Computed values

## trigonal AuMnF9 (space group P-3)
r²SCAN+rVV10 results
average volume per atom: 12.3 Å³ per atom

## tetragonal Zn4CdHg3Se8 (space group P-4)
r²SCAN+rVV10 results
average volume per atom: 25.4 Å³ per atom

## BaSr2Sc6Zr6Sb6S3 (space group Immm)
DFT-r2SCAN results
average volume per atom: 24.5 Å³ per atom

## tetragonal copper aluminum oxide (space group P41212)
DFT-r2SCAN results
average volume per atom: 11.8 Å³ per atom
observed: CuAlO2 (R-3m): volume 10.04 Å³/atom (diffraction)

## monoclinic Pt2Pd2Co (space group P2/m)
DFT-r2SCAN results
average volume per atom: 14.5 Å³ per atom

## monoclinic Ti2AlSe4 (space group P21/m)
r²SCAN+rVV10 results
average volume per atom: 21.5 Å³ per atom

## monoclinic NbTaLaCsO7 (space group Pc)
DFT-r2SCAN results
average volume per atom: 15.7 Å³ per atom

## tetragonal Zn2Pt2ScBa3O3 (space group P4/nmm)
DFT-r2SCAN results
average volume per atom: 20.2 Å³ per atom

## monoclinic Co7YbF16 (space group C2)
r²SCAN+U results
average volume per atom: 11.2 Å³ per atom

## monoclinic TaLaCaO4F2 (space group C2/c)
DFT-r2SCAN results
average volume per atom: 14.5 Å³ per atom

## orthorhombic CoScSi (space group Pnma)
DFT-r2SCAN results
average volume per atom: 14.5 Å³ per atom

## Fe6Sb6O17 (space group P-4)
r²SCAN+U results
average volume per atom: 14.5 Å³ per atom

## triclinic Ir7FeLa16O48 (space group P-1)
DFT-r2SCAN results
average volume per atom: 14.5 Å³ per atom

## alpha-B2O3 (space group P3121)
DFT-r2SCAN results
average volume per atom: 9.1 Å³ per atom
observed: volume 9.05 Å³/atom (diffraction)

## TiO2 (space group C2/m)
DFT-r2SCAN results
average volume per atom: 11.6 Å³ per atom
observed: TiO2 (P42/mnm): volume 10.40 Å³/atom (diffraction)

## monoclinic ordered In0.75Ga0.25N (space group Cm)
r²SCAN+rVV10 results
average volume per atom: 14.4 Å³ per atom

## Mg2Al6B2C5 (space group R-3c)
DFT-r2SCAN results
average volume per atom: 11.4 Å³ per atom

## tetragonal ordered MgTe0.5Se0.5 (space group P-4m2)
r²SCAN+rVV10 results
average volume per atom: 29.5 Å³ per atom

## triclinic TcMo2PaIn17O36 (space group P1)
DFT-r2SCAN results
average volume per atom: 12.4 Å³ per atom

## rhombohedral NaH3N4O12 (space group R3)
r²SCAN+rVV10 results
average volume per atom: 11.7 Å³ per atom

## BiHf4Zr3O16 (space group P1)
DFT-r2SCAN results
average volume per atom: 11.5 Å³ per atom

## CoAlSi (space group F-43m)
DFT-r2SCAN results
average volume per atom: 13.5 Å³ per atom

## YCo4Al (space group Cmmm)
DFT-r2SCAN results
average volume per atom: 14.6 Å³ per atom

## SrHo2Te4 (space group R-3m)
r²SCAN+rVV10 results
average volume per atom: 34.7 Å³ per atom

## tetragonal V4Ca4Na5O17 (space group I-4)
r²SCAN+U results
average volume per atom: 13.3 Å³ per atom

## diaspore (aluminum oxyhydroxide)
DFT-r2SCAN results
average volume per atom: 7.4 Å³ per atom
observed: volume 7.38 Å³/atom (diffraction)

## cubic MoScBaRbO6 (space group F-43m)
DFT-r2SCAN results
average volume per atom: 13.5 Å³ per atom

## tetragonal Co5Ti (space group P4/mmm)
DFT-r2SCAN results
average volume per atom: 11.3 Å³ per atom

## orthorhombic sodium disilicate (space group Pbam)
DFT-r2SCAN results
average volume per atom: 12.6 Å³ per atom
observed: Na2Si2O5 (P21/c): volume 12.80 Å³/atom (diffraction)

## orthorhombic PtYCa (space group Pnma)
DFT-r2SCAN results
average volume per atom: 26.1 Å³ per atom

## V3Be2Si (space group Cmcm)
DFT-r2SCAN results
average volume per atom: 11.4 Å³ per atom

## orthorhombic zirconium(IV) nitride (space group Cmmm)
DFT-r2SCAN results
average volume per atom: 13.5 Å³ per atom
observed: Zr3N4 (I-43d): volume 10.94 Å³/atom (diffraction)